First-principles data

tetragonal CuAg3S2 (I41/amd)
functional: LAK
enthalpy of formation: -0.2 eV atom⁻¹

cubic GaZrPd2 (Fm-3m)
functional: vdW-DF3-opt2
enthalpy of formation: -0.7 eV atom⁻¹

zinc-blende aluminium arsenide
functional: DFT (PBE)
a-axis lattice constant: 5.726 Å
observed: a = 5.66 Å (cubic, single crystal, 300 K)

211 MAX phase chromium aluminium carbide
functional: BEEF-vdW
compression modulus: 172 GPa
observed: bulk modulus 165 GPa (powder, synchrotron X-ray diffraction in diamond-anvil cell)